DFT results

Crystal  Space group  System  Method  Remark  Result  experimental value
BaSr2O3  P-3m1  -  r2SCAN meta-GGA  -  volume 18.5 Å³/atom  -
V2CrFe  Fm-3m  -  r2SCAN meta-GGA  -  density 7.407 g/cm3; avg. NN distance rNN 2.481 Å; cell parameter a 5.729 Å; average distance from the V site to its 8 nearest neighbors 2.481 Å  -
Hf3Ti6CN2  C2/m  -  r2SCAN meta-GGA  -  formation energy -0.93 eV per atom  -
LaSc2Zn  P4/mmm  -  SevenNet-l3i5 (machine-learned potential)  -  bulk modulus K 46 GPa  -
In2Al2N3Sb  Pm  -  DFT-LDA  -  average DOS within approximately ±0.2 eV of the Fermi level 0.157 states/eV per atom  -
ScNi3B2  P6/mmm  -  DFT (PBEsol)  -  average DOS within approximately ±0.4 eV of the Fermi level 0.590 states/eV per atom; largest normal-mode wavenumber at the simulation cell's Brillouin-zone center 684.7 cm-1  -
MgCdZn3S5  R3m  uniaxial strain ∥ [1-100]: -2%  r2SCAN meta-GGA  -  strain energy per atom 1.972 meV/atom; uniaxial tensile stress (negative in compression) -1.466 GPa  -
TiVW  P4/nmm  -  BLYP  -  average DOS within approximately ±0.2 eV of the Fermi level 1.491 states/eV per atom  -
V3InO6  R3  -  MACE-MPA-0 (machine-learned potential)  -  bulk modulus K 186 GPa  -
Ag4SrSb2  R-3m  -  r2SCAN+SOC  -  volume 23.5 Å³/atom  volume 23.19 Å³/atom (295 K, diffraction)
AgIn2AsS2  I-4m2  -  MACE-MPA-0 (machine-learned potential)  -  isotropic shear modulus μ (Hill approximation) 16.16 GPa; Hill-averaged Young's modulus 43.85 GPa; C11 79.11 GPa; C12 30.91 GPa; C13 44.64 GPa; C33 61.93 GPa  -
LiAgIn2S4  I-4  -  r2SCAN meta-GGA  -  CBM effective mass 0.23 m_0  -
defect chalcopyrite cadmium selenogallate  -  -  DFT-LDA  -  formation energy -0.59 eV per atom  -
Mg2Zn4S5Se  P3m1  -  HSE06 hybrid DFT  -  calculated lowest direct bandgap 2.867 eV  -
In4PAs2Sb  P-42m  -  PET-OMAD-S (machine-learned potential)  without LO-TO splitting  highest optical phonon frequency at Γ 286 cm-1  -
NiAu4Ag  P4/mmm  -  DFT (PBEsol)  -  average DOS within approximately ±0.2 eV of the Fermi level 0.463 states/eV per atom  -
LaCuSnS3  P21/m  biaxially strained by +1% in the (001) plane  r2SCAN meta-GGA  doubtful: it relaxed to a cell whose proportions differ from the given one's by over 8%  strain energy per atom 0.546 meV/atom; mean in-plane stress σ∥ (positive = tensile) 0.345 GPa  -
NaBe4Sb3  R-3m  -  DFT (PBEsol)  -  average DOS within approximately ±0.2 eV of the Fermi level 0.124 states/eV per atom; isotropic shear modulus μ (Hill approximation) 15.72 GPa; Hill-averaged Young's modulus 42.30 GPa; C11 88.56 GPa; C12 42.42 GPa; C13 21.79 GPa  -
vanadium aluminium carbide  R-3m  -  HSE06 hybrid DFT  -  formation energy -0.54 eV per atom  V2AlC (P63/mmc): formation enthalpy -188.3 kJ/mol (298 K, from measured equilibrium temperature)
PbCd4Se5  Imm2  -  r2SCAN meta-GGA  -  directional harmonic mean hole mass ⟨1/mh*⟩⁻¹ 2.287 m_0  -
vanadium(V) fluoride  Cc  under 1.5 GPa pressure  r2SCAN+D3(BJ)  without LO-TO splitting  highest optical phonon frequency at Γ 847 cm-1  -
Sr2SnSiGe  Pm  -  r2SCAN meta-GGA  -  formation energy -0.58 eV per atom  -
Zr2Ti3Ir  R-3m  -  r2SCAN meta-GGA  -  volume 18.3 Å³/atom  -
karrooite (magnesium dititanate)  -  -  r2SCAN+D3(BJ)-ATM  -  formation energy -3.31 eV per atom  formation enthalpy -2509 kJ/mol (298 K, NIST-JANAF thermochemical tables)
ordered Mg3In0.5Al0.5  Amm2  -  r2SCAN+rVV10  doubtful  average DOS within approximately ±0.2 eV of the Fermi level 0.453 states/eV per atom  -
RbKSe  P42/mmc  -  PET-OMAD-S+D3(BJ) (machine-learned potential)  without LO-TO splitting  highest optical phonon frequency at Γ 130 cm-1  -
CdZn5S4Se2  P3m1  +4.5% [0001]/[11-20] shear strain  DFT (PBEsol)  -  strain energy per atom 3.145 meV/atom; τ 1.056 GPa  -
CsRbIn2O2  Cm  -  DFT-LDA  -  bulk modulus K 29 GPa  -
BaEu4Mg  P4/mmm  -  PET-OMat-S (machine-learned potential)  -  bulk modulus K 11 GPa  -
FeB-type hafnium monosilicide  -  -  PET-MAD-S 1.6 (machine-learned potential)  without LO-TO splitting  highest optical phonon frequency at Γ 416 cm-1  -
Ir2RhCu  Pmm2  keeping the Ir2RhPt lattice  rMS-RPBEl  -  average DOS within approximately ±0.2 eV of the Fermi level 1.104 states/eV per atom; avg. Fermi velocity vF 3.244 10⁵ m/s  -
CaMgS2  P4/mmm  -  HSE06 hybrid DFT  -  calculated E_gap 3.11 eV  -